When Co3IrGeSi3 [R3] is calculated with HISS, the computed band gap is 0.00 eV.

We ran HSE06 on antiperovskite Co3InN (on the lattice of Co3PdN) and found that its computed band gap is 0.00 eV.

We ran HSE06 on Ag2MnPbSe4 [I-42m] and found that its computed band gap is 0.00 eV.

When MgPb2SnS4 [P2/m] is calculated with HSE06, the computed band gap is 0.19 eV.

When LaPdZn2Si [Imm2] is calculated with HSEsol, the computed band gap is 0.00 eV.

We ran HSE06 on Sc3Ru2Pt [Cmmm] and found that its computed band gap is 0.00 eV.

When CrB-type MoB (-0.5% biaxial strain in the (010) plane) is calculated with r2SCAN, the computed band gap is 0.00 eV. In the lab, unstrained MoB (β, Cmcm) shows a band gap of 0 eV (metallic, no gap).

When Ti6PtIn [Pm-3] is calculated with PBEsol+DMFT, the computed band gap is 0.00 eV.

We ran HSE06 on ZrHf2SSe5 [P3m1] and found that its computed band gap is 1.12 eV.

When L10 NbIr (-1.6% biaxial strain in the (110) plane) is calculated with r2SCAN, the computed band gap is 0.00 eV. In experiments on unstrained NbIr (phase not stated), the band gap is 0 eV (a metal, no gap).

When Lu2IrNi3 [R-3m] is calculated with WC, the computed band gap is 0.00 eV.

We ran r2SCAN+rVV10 on BiSBr [P21/m] and found that its computed band gap is 1.66 eV. Measurements on BiSBr (SbSI type, Pnma) find a band gap of 1.88 eV.

We ran HSE06 on Sc3Pd2Ni [P4/mmm] and found that its computed band gap is 0.00 eV.

When GaTaO4 [Cmmm] (+3% uniaxial strain along [010], other dimensions held) is calculated with r2SCAN, the computed band gap is 2.54 eV. In the lab, unstrained GaTaO4 (P2/c) shows a band gap of 4.61 eV (powder, diffuse reflectance).

We ran SCAN0 on YScAlN3 [P3m1] (-0.8% uniaxial strain along [1-100]) and found that its computed band gap is 2.31 eV.

We ran HISS on InGa2AlAs4 [R3m] (on the lattice of InGa2AlP4) and found that its computed band gap is 1.80 eV.